crystal & symmetry & case & theory & remark & result & measured \\
\hline
AlCdS$_{2}$Cl & P2/m & - & MACE-MPA-0 (machine-learned potential) & - & shear modulus (Hill average) 20.00 GPa; Young's modulus (Hill average) 51.44 GPa; Poisson's ratio (Hill average) 0.286; longitudinal speed of sound in a polycrystal 4.485 km/s; transverse speed of sound in a polycrystal 2.455 km/s; elastic Debye temperature 282.9 K & - \\
In2PSb & P-4m2 & - & PET-MAD-S 1.6 (machine-learned potential) & - & lowest optical phonon at the zone centre (negative if imaginary) 55.58 cm⁻¹ & - \\
Ge$_{3}$Sn$_{3}$N$_{8}$ & R3 & - & PBEsol & - & calculated smallest direct gap 0.652 eV & - \\
BaCuF2Cl2 & R-3m & - & PBEsol & - & volume 22.7 Å³/atom & - \\
Ti5SnC6 & C2/m & - & PBE & - & formation energy -0.39 eV/atom & - \\
GaNaK$_{2}$P$_{2}$ & Ibam & - & HSE06@PBE & - & calculated band gap 2.01 eV & - \\
rock-salt indium nitride & - & -2.25% biaxial strain in the (001) plane & MACE-MPA-0 (machine-learned potential) & - & volume 12.6 Å³/atom & unstrained InN (P63mc): volume 15.39 Å³/atom (diffraction) \\
InSc$_{2}$YN$_{4}$ & R$\bar{3}$m & -1.2% uniaxial strain along [0001] & PBEsol & - & volume 12.2 Å³/atom & - \\
Mg2Zn2Se3Te & P3m1 & on the lattice of Mg2Cd2Se3Te & PBE & - & calculated band gap 0.57 eV & - \\
Ga$_{2}$Cu$_{2}$S$_{3}$Se & C2 & - & MS2 & doubtful: it includes the strain energy of another functional's geometry & formation energy -0.52 eV/atom & - \\
HgZn$_{5}$STe$_{5}$ & Cm & - & GLLB-SC & - & hole mass (harmonic mean over directions) 0.240 m_e & - \\
wurtzite mercury telluride & - & - & PBEsol+D3(BJ) & - & shear modulus (Hill average) 10.63 GPa; Young's modulus (Hill average) 29.84 GPa; elastic constant C11 66.92 GPa; elastic constant C33 79.86 GPa; elastic constant C44 9.12 GPa; transverse speed of sound in a polycrystal 1.148 km/s & HgTe (F-43m): shear modulus 14.7 GPa, Young's modulus 39.4 GPa (290 K, Hill average from single-crystal stiffnesses) \\
Cu$_{3}$Ni$_{2}$ & R$\bar{3}$m & +2% uniaxial strain along [0001] & PBEsol & - & density of states within about 0.2 eV of the Fermi level 0.689 states/eV per atom; spin polarisation near the Fermi level -9.91 %; energy relative to the unstrained cell 3.920 meV/atom; uniaxial stress, positive in tension 5.519 GPa & - \\
hcp titanium & - & - & PET-OMAD-S (machine-learned potential) & without LO-TO splitting & highest zone-center phonon 225 cm-1 & - \\
AlP (aluminum phosphide) & P6$_{3}$/mmc & - & PET-MAD-S 1.6 (machine-learned potential) & - & volume 19.5 Å³/atom & - \\
silicon-XII & - & - & PBEsol & - & volume 17.8 Å³/atom & Si (Fd-3m): volume 20.02 Å³/atom (diffraction) \\
MnBr$_{2}$ (manganese(II) bromide) & C2/m & +1.6% biaxial strain in the (001) plane, other dimensions held & rVV10 & doubtful & electron effective mass 2.07 m_e & - \\
HfIn$_{4}$GeSi$_{2}$O$_{14}$ & Cm & - & r2SCAN & - & electron effective mass 0.36 m_e & - \\
HgY & Pm$\bar{3}$m & +2% biaxial strain in the (001) plane, other dimensions held & LDA (VWN) & - & density of states within about 0.2 eV of the Fermi level 1.183 states/eV per atom; mean Fermi velocity 3.173 10⁵ m/s & - \\
GeSiN2O & P21 & -1% biaxial strain in the (100) plane & PBE & - & lattice constant a 5.429 Å; lattice constant b 4.976 Å; lattice constant c 5.374 Å; density 3.697 g/cm³; mean distance to the nearest neighbour 1.704 Å; shortest distance from O to its first shell of neighbours 1.639 Å & - \\
TaNbP2 & R-3m & - & PET-OMAD-S (machine-learned potential) & - & lowest optical phonon at the zone centre (negative if imaginary) -180.0 cm⁻¹ & - \\
InAlPAs & Pmm2 & - & PBE+D3(BJ) & - & volume 24.0 Å³/atom & - \\
CoNi2Fe & I-4m2 & - & LDA & doubtful: it includes the strain energy of another functional's geometry & formation energy -0.01 eV/atom & - \\
FeMnCdPb & P4mm & - & SevenNet-l3i5 (machine-learned potential) & - & volume 18.3 Å³/atom & - \\
K$_{2}$PbO$_{3}$ (potassium plumbate) & Cmcm & - & r2SCAN & - & formation energy -1.36 eV/atom & - \\
InBAl$_{2}$Sb$_{4}$ & Pm & - & PET-OMat-S+D3(BJ) (machine-learned potential) & - & formation energy 0.16 eV/atom & - \\
Si$_{5}$C$_{4}$Ge & Imm2 & - & PET-OMat-S (machine-learned potential) & - & elastic Debye temperature 849.3 K & - \\
In5PAs4 & R3m & - & PBE0 & - & calculated smallest direct gap 0.921 eV & - \\
AlGaNP & R3m & at 10 GPa & PBE & - & lowest optical phonon at the zone centre (negative if imaginary) 111.6 cm⁻¹ & - \\
ZnSiN$_{2}$ (zinc silicon nitride) & P3m1 & - & GW (G₀W₀@PBE) & - & calculated band gap 1.55 eV & - \\
SnSiO$_{4}$ & C2 & +2% uniaxial strain along [100], other dimensions held & PET-OMat-S (machine-learned potential) & - & energy relative to the unstrained cell 0.919 meV/atom; uniaxial stress, positive in tension 0.772 GPa & - \\
ReMo$_{2}$WS$_{8}$ & P3m1 & +1% biaxial strain in the (0001) plane & optB88-vdW & - & magnetic moment 0.04 μB/atom & - \\